Computed values

- TaV3Pd4 in I4mm: r²SCAN formation energy -0.22 eV per atom
- FePb2 in I4/mcm: r²SCAN density of states within about 0.2 eV of the Fermi level 0.554 states/eV per atom, spin polarisation near the Fermi level -35.98 %, shear modulus (Hill average) 26.09 GPa, Young's modulus (Hill average) 68.27 GPa, elastic constant C11 96.46 GPa, elastic constant C12 36.77 GPa
- Al2BP2As in I-4m2, +1% uniaxial strain along [100]: GGA-PBEsol calculated smallest direct gap 0.618 eV
- Ge2N2O in Cmc21: GLLB-SC calculated smallest direct gap 4.939 eV
- Pt3Au6ZnHg2 in Cmm2, +2% biaxial strain in the (100) plane: HSE calculated band gap 0.00 eV
- CaYPtGa in Amm2: r²SCAN resistivity at 300 K 58.7 μΩ cm
- Cs2PdH6 in Fm-3m: r²SCAN hole mass (harmonic mean over directions) 2.084 m_e
- BaSrZnSi in R3m: r2SCAN+D3(BJ) density of states within about 0.2 eV of the Fermi level 0.412 states/eV per atom, mean Fermi velocity 2.653 10⁵ m/s
- HfAuNiCu in Pmmm: GGA-PBEsol (remark: without LO-TO splitting) highest zone-center phonon frequency 199 cm⁻¹
- BeZn2SeTe2 in P63mc, on the lattice of BeZn2STe2: GGA-PBEsol (remark: without LO-TO splitting) highest zone-center phonon frequency 540 cm⁻¹
- HgZnSeTe in P3m1: r²SCAN density 6.782 g/cm³, mean distance to the nearest neighbour 2.596 Å, lattice constant a 4.314 Å, lattice constant c 21.53 Å, mean distance from the Hg site to its 4 nearest neighbours 2.749 Å
- V3Se2 in I4/mmm: r2SCAN+rVV10 volume 16.4 Å³ per atom
- CdI2-type SiS2 in P-3m1, +1.5% biaxial strain in the (0001) plane: BEEF-vdW volume 20.1 Å³ per atom [measured: unstrained SiS2 (I-42d): volume = 21.34 Å³/atom (diffraction)]
- La2TeSeH2 in P-6m2: HISS calculated smallest direct gap 2.762 eV
- Rh2In3 in P-3m1: HISS lowest optical phonon at the zone centre (negative if imaginary) 109.5 cm⁻¹
- ordered Ta2.5Nb0.5C2 in P4/m, at 3 GPa: GGA-PBEsol lowest optical phonon at the zone centre (negative if imaginary) 93.15 cm⁻¹